DFT results

Compound & Symmetry & Case & Method & Remark & Result & observed \\
\hline
monoclinic Au3Li2F6 & C2/m & - & SevenNet-0 (machine-learned potential) & - & lowest zone-center optical phonon frequency (negative if imaginary) -191.7 1/cm & - \\
cubic cobaltosic oxide & Fd-3m & - & PBE & not the ground state & average volume per atom 10 Å3/atom & volume 9.43 Å³/atom (301 K, diffraction) \\
NiFe & C2/m & +1.5% uniaxial strain along [010] & PW91 & - & magnetic moment per atom 1.6 Bohr magnetons per atom & unstrained NiFe (alloy, Fm-3m): saturation moment per atom 1.64 μB (magnetic induction) \\
cubic Co3Mn4NaO12 & Im-3 & - & PBE+U & - & formation enthalpy -1.6 eV/atom & - \\
tetragonal InScLu2N4 & I-4m2 & - & LAK & - & average volume per atom 13 Å3/atom & - \\
cubic In5CuS8 & F-43m & - & PET-MAD-S 1.6 (machine-learned potential) & - & average volume per atom 22 Å3/atom & - \\
monoclinic YGa3N4 & Cm & - & r²SCAN & - & average volume per atom 13 Å3/atom & - \\
trigonal ZrPbN2 & P3m1 & - & PET-MAD-S 1.6+D3(BJ) (machine-learned potential) & doubtful: the cell is unstable against strain in DFT & C11 155.1 GPa; C12 77.58 GPa; C13 13.19 GPa; C33 35.34 GPa; C44 -8.32 GPa & - \\
orthorhombic germanium(II) sulfide & Pnma & - & B3LYP & - & calculated direct gap Eg,dir 2.586 eV & smallest direct gap 1.7 eV (single crystal, 20 K, photoreflectance) \\
triclinic NbTaS5 & P1 & - & PBEsol & - & formation enthalpy -0.8 eV/atom & - \\
Fe2Pt3Ni3 & P4mm & - & PBEsol & - & DOS within ~0.2 eV of EF 0.918 states/eV per atom; spin polarization P close to the Fermi level -55.71 %; maximum site-projected spin moment 3.026 Bohr magnetons & - \\
monoclinic NiPdPt2Si4 & Pm & - & PBE & - & average volume per atom 15 Å3/atom & - \\